With non-SCC DFTB+LJ (tight binding), we obtain for 3R-MoS2 (R3m, No. 160) ((0001)-plane biaxial strain: +0.5%) a hole effective mass (harmonic mean over directions) of 0.627 m0. In the lab, unstrained MoS2 (2H, P63/mmc) shows a hole mass of 0.8 m_e (in the basal plane, 20 K, ARPES).

With LDA, we obtain for GeBr4 (P-43m, No. 215) (under biaxial strain of +4.5% in the (001) plane, other dimensions fixed) (remark: doubtful) a hole effective mass (harmonic mean over directions) of 2.216 m0.